Calculated properties

Rb2NiCl5 (I4mm), (100) surface, 7.0 Å film
functional: DFT-HSE06
ionization energy: 7.57 eV

ordered Sr0.5Ca1.5AgPd (P-4m2, tetragonal)
functional: DFT-PBEsol
remark: doubtful
energy of mixing from SrCa3Pd4 and SrCa3Ag4 in the P4/mmm structure: -7.625 meV/atom

CrInScF6(100) slab (C2, monoclinic), film thickness 8.7 Å
functional: DFT-PBEsol
largest spin moment on one atom: 3.104 μB

V2ZnO6 (Amm2, orthorhombic), neutral Zn_V (7-fold site), 36-site supercell
functional: DD-r2SCANH
remark: doubtful
theoretical widest gap near the Fermi level: 1.935 eV
expt.: undoped V2ZnO6 (C2/m): band gap = 2.09 eV (powder, diffuse reflectance)

CoCrTi2 (Fm-3m, cubic)
functional: DFT-PBEsol
density of states within about 0.4 eV of the Fermi level: 1.069 states/eV per atom
spin polarisation near the Fermi level: -26.69 %
largest spin moment on one atom: 0.567 μB

ordered Zr0.5Ti0.5SeTe (P2/m, monoclinic)
functional: rVV10
density of states within about 0.2 eV of the Fermi level: 0.321 states/eV per atom
shear modulus (Hill average): 19.42 GPa
Young's modulus (Hill average): 48.61 GPa
Poisson's ratio (Hill average): 0.251

CaNi4Al8 (C2/m), neutral H interstitial, 26-atom cell, from the pure elements
functional: r2SCAN+rVV10
formation energy: 0.17 eV

PbFAt (P4/nmm, tetragonal)
functional: rev-vdW-DF2
electron effective mass: 0.37 electron masses

TeSe2 (C2, monoclinic)
functional: evGW0@r2SCAN
theoretical smallest direct gap: 1.835 eV

BAs, (110) thin film, ca. 12 Å thick, outermost arsenic exchanged for antimony
functional: DFT-PBEsol
theoretical band gap: 0.00 eV

UAs2 (Pnma), (010) surface, 3.8 Å film
functional: DFT-PBEsol
largest spin moment on one atom: 0.000 μB

In3Ga5P8 (Cm), Cd substituting for Ga (site 2 of 5), 1 in 15
functional: DFT-r2SCAN
lattice constant a: 6.898 Å
lattice constant b: 3.984 Å
lattice constant c: 26.25 Å
mean distance from the doped site to its 4 nearest neighbours: 2.540 Å
change in volume per atom: 0.810 %

YMoN3 (Ama2), (100) surface, 7.4 Å film
functional: DFT-HSE06
theoretical band gap: 2.81 eV

Pb4GeTe5 (I4, tetragonal)
functional: DFT-PBEsol
remark: doubtful
hole mass (harmonic mean over directions): 0.147 m_e

Ca2SnO4 (Pbam), Se substituting for Sn, 1 in 4
functional: evGW0@r2SCAN
theoretical widest gap near the Fermi level: 4.155 eV
theoretical gap between filled and empty levels: 4.155 eV
expt.: undoped Ca2SnO4 (Pbam): band gap = 5.05 eV

Cu3Na3P2Se7S (P1, triclinic)
functional: DFT-r2SCAN
remark: doubtful
hole mass (harmonic mean over directions): 0.926 m_e

ε-Al8Fe5, Mn_Al (12-fold site), substituted fraction x = 1/16
functional: DFT-HSE06
density of states within about 0.4 eV of the Fermi level: 0.238 states/eV per atom
spin polarisation near the Fermi level: -21.21 %
largest spin moment on one atom: 3.268 μB

Sc4CN(010) slab (C2/m, monoclinic), film thickness 9.7 Å
functional: DFT-HSE06
remark: doubtful: it includes the strain energy of another functional's geometry
surface energy: 1.98 J/m²

YAlO3, (010) film, about 11 Å thick (on the ordered crystal's own axes), with Se for the outermost O
functional: DFT-r2SCAN
ionization energy: 5.58 eV

La2Pd3AuP4 (P-4m2), neutral P-on-Pd antisite (4-fold site), 40-atom cell, from the pure elements
functional: DFT-r2SCAN
formation energy: 2.16 eV

CrW2TiN2 (P4mm, tetragonal)
functional: MACE-MPA-0 (machine-learned potential)
remark: without LO-TO splitting
highest zone-center phonon: 554 cm⁻¹

Ni5Pt2Fe2, (100) thin film, roughly 12 angstroms thick, using the ordered phase's crystallographic axes
functional: BEEF-vdW
magnetic moment: 1.08 μB per atom

Cu2AuRh (P4/mmm, tetragonal), neutral Rh_Au, 32-site supercell
functional: optB88-vdW
density of states within about 0.4 eV of the Fermi level: 1.040 states/eV per atom

Ru6Nb2B (Fm-3m, cubic)
functional: DFT-r2SCAN
density of states within about 0.4 eV of the Fermi level: 0.653 states/eV per atom

Mo2Si3Ge (Amm2), (010) surface, 4.6 Å film
functional: DFT-r2SCAN
surface energy: 2.06 J/m²

Pd3Pt5 (R-3m, rhombohedral)
functional: vdW-DF3-opt1
density of states within about 0.4 eV of the Fermi level: 1.612 states/eV per atom

ordered In0.2Al0.8As0.8Sb0.2(11-20) slab (R3m, rhombohedral), film thickness 6.2 Å
functional: DFT-HSE06
theoretical band gap: 0.82 eV

CuRhZrSi2 (I-4m2, tetragonal), Zn_Cu, substituted fraction x = 1/5
functional: SOGGA11
density of states within about 0.4 eV of the Fermi level: 0.463 states/eV per atom

Zn4Ag3Co(110) slab (P4/mmm, tetragonal), film thickness 8.0 Å
functional: DFT-HSE06
work function: 4.26 eV

Zn9Ca2Sr (C2/m, monoclinic), Sc_Ca, substituted fraction x = 1/6
functional: DFT-r2SCAN
density of states within about 0.4 eV of the Fermi level: 0.406 states/eV per atom

Cu3Pt2 (P4_2/m, tetragonal), neutral Vac_Cu (next to 6 Cu and 6 Pt), 40-site supercell
functional: DFT-r2SCAN
mean outward shift of the defect site's first shell of neighbours: -0.030 Å
largest shift of a host atom: 0.061 Å

CoMnTe2 (P-4m2, tetragonal)
functional: DFT-HSE06
remark: doubtful
largest spin moment on one atom: 4.124 μB